DFT results

GGA-PBE run on Al6AsP2Sb3 (P31m) finished: cell volume per atom = 26 A^3/atom
DFT-LDA run on ordered Zr0.5Ti0.5Se2 (P2/m) finished: cell volume per atom = 22 A^3/atom; vs expt.: volume = 23.13 Å³/atom (diffraction)
PET-OMAD-S (machine-learned potential) run on Si2GeN4 (Fd-3m) finished: cell volume per atom = 9 A^3/atom
SevenNet-0 (machine-learned potential) run on manganese cobalt boride (MnCoB2) (Pmn21) finished: cell volume per atom = 8 A^3/atom
PET-MAD-S 1.6 (machine-learned potential) run on TiPdSi2 (P21/m) finished: cell volume per atom = 15 A^3/atom
PET-OMAD-S (machine-learned potential) run on ordered Si1.5Ge0.5C (I-4m2) finished: cell volume per atom = 13 A^3/atom
r²SCAN run on magnesium zinc cadmium telluride (Mg3ZnCd2Te6) (P31m) finished: cell volume per atom = 33 A^3/atom
rigid-ion Morse (force field) run on MgSiO3 (C2/m) finished: cell volume per atom = 9 A^3/atom; vs expt.: MgSiO3 (Pbca): volume = 10.41 Å³/atom (diffraction)
SevenNet-0 (machine-learned potential) run on lithium tantalum niobium oxide (Li2TaNbO6) (C2) finished: cell volume per atom = 12 A^3/atom
DFT-LDA run on tantalum molybdenum nitride (TaMoN2) (P-3m1) finished: cell volume per atom = 10 A^3/atom
MACE-MPA-0 (machine-learned potential) run on α-quartz GeO2 (P3221) finished: cell volume per atom = 14 A^3/atom; vs expt.: volume = 13.53 Å³/atom (diffraction)
GGA-PBE run on Zr3CN2 (Immm) finished: cell volume per atom = 12 A^3/atom
r²SCAN run on SiSn (P-6m2) finished: cell volume per atom = 27 A^3/atom
GGA-PBEsol run on ZrCuSiAs (P4/nmm) finished: cell volume per atom = 16 A^3/atom
GGA-PBEsol run on NiPtAl14 (Cmmm) finished: cell volume per atom = 15 A^3/atom
PET-OMat-S (machine-learned potential) run on zinc-blende CdS (F-43m) finished: cell volume per atom = 26 A^3/atom; vs expt.: volume = 24.81 Å³/atom (diffraction)
GGA-PBE run on In-Al compound In6Al (C2/m) finished: cell volume per atom = 26 A^3/atom
GGA-PBEsol run on rhombohedral Sb finished: cell volume per atom = 30 A^3/atom; vs expt.: volume = 30.21 Å³/atom (299 K, diffraction)
MACE-MPA-0 (machine-learned potential) run on MgCdHf2Re4Fe4 (P1) finished: cell volume per atom = 16 A^3/atom
r²SCAN run on lutetium aluminum gallium oxide (Lu2AlGaO6) (R3) finished: cell volume per atom = 11 A^3/atom
PBE+D3(BJ) run on niobium tin sulfide (NbSnS4) (P2/m) finished: cell volume per atom = 21 A^3/atom
GGA-PBEsol run on cubic double perovskite Ba2ZnWO6 finished: cell volume per atom = 13 A^3/atom; vs expt.: volume = 13.37 Å³/atom (diffraction)
GGA-PBE run on ZnGeN2 (P3m1) finished: cell volume per atom = 12 A^3/atom; vs expt.: ZnGeN2 (Pna21): volume = 11.40 Å³/atom (diffraction)
PET-OMat-S (machine-learned potential) run on CoFe (P-6m2) finished: cell volume per atom = 10 A^3/atom; vs expt.: CoFe (Pm-3m): volume = 11.66 Å³/atom (diffraction)
GGA-PBEsol run on HfOS (P213) finished: cell volume per atom = 15 A^3/atom
r²SCAN run on Nb-In-Pb compound Nb6InPb (Pm-3) finished: cell volume per atom = 19 A^3/atom
MACE-MPA-0 (machine-learned potential) run on Bi2GaSbTe6 (Cm) finished: cell volume per atom = 34 A^3/atom
GGA-PBE run on ordered Sc0.5Al0.5N (P3m1) finished: cell volume per atom = 13 A^3/atom
GGA-PBEsol run on baddeleyite-type TiO2 (P21/c) finished: cell volume per atom = 10 A^3/atom; vs expt.: volume = 8.68 Å³/atom (diffraction)
SevenNet-l3i5+D3(BJ) (machine-learned potential) run on MoSTe (R3m) finished: cell volume per atom = 20 A^3/atom
MACE-MPA-0 (machine-learned potential) run on FeNiB (Ima2) finished: cell volume per atom = 9 A^3/atom
SevenNet-l3i5 (machine-learned potential) run on TiHfCN (R3m) finished: cell volume per atom = 11 A^3/atom